Computed values

## CaCu5-type Ni5Y
GGA-PBEsol results
atomic volume: 13 Å^3/atom
observed: volume 13.65 Å³/atom (diffraction)

## ordered Cd0.5Hg0.5Br2 (space group C2/m, #12)
DFT-LDA results
lowest q = 0 optical phonon frequency ν_opt (minus sign if imaginary): 40.88 cm⁻¹

## O6Si2Sn (space group C222, #21), ε_[010] = -2.4%, uniaxial
MACE-MPA-0 (machine-learned potential) results
atomic volume: 16 Å^3/atom

## HfSSe (space group P3m1, #156)
GGA-PBE results
calculated band gap: 0.6 eV

## Pd2Ni2SnSi3 (space group Pm)
PET-OMat-S (machine-learned potential) results
remark: without LO-TO splitting
top zone-centre optical mode: 363 cm⁻¹

## PdCoOS (space group R3m)
GGA-PBE results
enthalpy of formation: -0.5 eV per atom

## NbO5V (space group Cm, #8), (001)-plane biaxial strain: +3%
LAK results
effective mass of electrons: 3.78 mₑ

## Al3As2Sb (space group I-4m2, #119), ordered I-4m2 structure
GGA-PBEsol results
atomic volume: 25 Å^3/atom

## Br3CsCu2 (space group Cmcm, #63)
GGA-PBEsol results
calculated direct band gap: 1.709 eV
observed: optical gap 3.89 eV (powder, photoluminescence excitation peak at room temperature)

## CdCl2, sheet, uniaxial strain ε_yy = +1%, y in-plane and ⊥ shortest lattice vector
GGA-PBEsol results
E_vac − E_VBM: 7.9 eV

## HgNa4Sb2 (space group R-3m, #166)
r2SCAN meta-GGA results
remark: doubtful
effective mass of electrons: 0.20 mₑ

## ordered Ga0.5Al0.5N (space group P3m1, #156)
MS2 results
atomic volume: 11 Å^3/atom

## C, sheet, under an in-plane biaxial strain of +1.6%
AM05 results
remark: doubtful
work function φ: 4.6 eV

## CoPd2Pt (space group P2/m, #10)
GGA-PBEsol results
magnetic moment: 0.7 μB/atom

## AsCa4O3Rb (space group P-6m2, #187), ε_[0001] = +1.6%, uniaxial
AM05 results
calculated band gap: 1.4 eV

## CoCuO6Sr2 (space group P4/mmm, #123), ε_[100] = +1%, uniaxial
SevenNet-0 (machine-learned potential) results
atomic volume: 12 Å^3/atom

## ordered In0.25Al0.75N (space group P3m1, #156), (0001)-plane biaxial strain: -0.5%
HSE06@PBE results
calculated direct band gap: 2.549 eV

## MnNi7O8 (space group Fm-3m, #225)
PBE+U results
enthalpy of formation: -1.3 eV per atom

## N2ScY (space group P3m1, #156), at the lattice parameters of ScInN2
r2SCAN meta-GGA results
calculated band gap: 0.2 eV

## PdPtS2Se2 (space group P21/c, #14)
GGA-PBEsol results
remark: doubtful: the k-points may have missed a band edge, or a crossing of bands
effective mass of electrons: 0.61 mₑ

## WO3 (space group Pm-3m), -2% uniaxial strain along [001]
GGA-PBE results
remark: without LO-TO splitting
top zone-centre optical mode: 618 cm⁻¹

## Sn2GeC (space group I212121)
GGA-PBEsol results
atomic volume: 21 Å^3/atom

## Mg3SeTe2 (space group P3m1, #156)
GGA-PBEsol results
enthalpy of formation: -0.9 eV per atom

## Ga2NP (space group P-6m2, #187)
PBE+D3(BJ) results
atomic volume: 20 Å^3/atom